First-principles data

scandia(0001) surface (space group R-3c), 9.4 Å film by PBEsol → ionization potential 8.09 eV
indium aluminum oxide (InAlO3) (space group C2/m), (100) surface, 12.6 Å film by PBE → ionization potential 6.70 eV
titanium tungsten oxide (TiWO5) (space group Pmn21), (100) surface, 7.6 Å film by r²SCAN → ionization potential 7.32 eV
AlScGaN3 (space group I4mm), (110) surface, 6.5 Å film by PBE → ionization potential 4.11 eV
cadmium manganese telluride (CdMnTe2) (space group Pmn21), (100) surface, 4.6 Å film by PBE (remark: not the ground state) → ionization potential 5.01 eV
gallium aluminum arsenide (Ga2AlAs3) (space group P3m1), (11-20) surface, 8.1 Å film by PBE+D4 → ionization potential 4.97 eV
SbPbAsO6 (space group P312), (11-20) surface, 10.4 Å film by PBEsol → ionization potential 7.16 eV
GaBP2 (space group P3m1), (11-20) surface, 7.0 Å film by SCAN → ionization potential 5.40 eV
BiSbI6, sheet by SCAN → ionization potential 6.42 eV
Al2 As2 In1 Sb1(100) surface (space group Imm2), 6.3 Å film by LDA → ionization potential 5.04 eV
W2MoS6 (space group Cm), sheet, 1 layer by PBE → ionization potential 5.77 eV
yttrium scandium indium nitride (YSc2In2N5) (space group C2/m), (110) surface, 9.4 Å film by rev-vdW-DF2 → ionization potential 4.23 eV
gallium aluminum antimonide (GaAlSb2) (space group P3m1), (11-20) surface, 6.6 Å film by PBEsol → ionization potential 5.04 eV
Sn3S2Te2Se2, sheet by PBE+D3 (remark: doubtful) → ionization potential 5.73 eV
HfO2 (space group P42/nmc), (100) surface, 19.5 Å film by r²SCAN → ionization potential 5.91 eV
wurtzite indium antimonide(10-10) surface, 11.8 Å film by LDA → ionization potential 4.70 eV [lab value: InSb (F-43m): ionisation energy = 4.8 eV (sum of gap and electron affinity)]
tungsten molybdenum telluride (WMoTe4), two-dimensional structure by PBE → ionization potential 4.75 eV
Ge1 Se8 Si1 Sn2, two-dimensional structure by PW91 → ionization potential 5.80 eV
strontium calcium titanium oxide (SrCaTi2O6) (space group I-42m), (100) surface, 8.2 Å film by PBE → ionization potential 6.07 eV
příbramite (CuSbSe2) (space group Pnma), (010) surface, 4.0 Å film by PBEsol → ionization potential 4.56 eV [lab value: CuSbSe2 (Pnma): ionisation energy = 4.88 eV (hydrazine solution-processed film)]
sodium tetrathiostannate(001) surface (space group P-421c), 3.5 Å film by PBE → ionization potential 5.62 eV
In5GaSe6 (space group Cm), sheet, 1 layer by HSE06@PBE (remark: doubtful) → ionization potential 6.46 eV
B1 yttrium nitride(001) surface, 9.7 Å film by LDA → ionization potential 3.48 eV
rutile-type silica(100) surface, 10.5 Å film by LDA → ionization potential 8.89 eV [lab value: SiO2 (amorphous): ionisation energy = 9.4 eV]
antiferrodistortive STO(100) surface, 8.2 Å film by PBE → ionization potential 6.13 eV [lab value: SrTiO3 (cubic perovskite, Pm-3m): ionisation energy = 7.5 eV ((001) face, photoelectron spectroscopy)]
potassium palladium arsenide (K2PdAs2) (space group Cmcm), (100) surface, 13.2 Å film by RPBE → ionization potential 2.46 eV
calcium magnesium sulfide (CaMgS2) (space group R-3m), (10-10) surface, 5.6 Å film by PBE → ionization potential 4.64 eV
Ca1 Ga2 Ge1 Te1(11-20) surface (space group P63mc), 8.5 Å film by PBE → ionization potential 4.00 eV
Ge1 Se1 Sn1 Te1, two-dimensional structure by PBEsol (remark: doubtful) → ionization potential 4.03 eV
indium gallium phosphide (InGaP2) (space group P3m1), (11-20) surface, 4.0 Å film by PBE → ionization potential 5.66 eV
GaAlNAs (space group R3m), (11-20) surface, 7.1 Å film by PBE+D3 → ionization potential 4.97 eV
ZrO2 (space group P42/nmc), (100) surface, 16.3 Å film by revTPSS → ionization potential 5.64 eV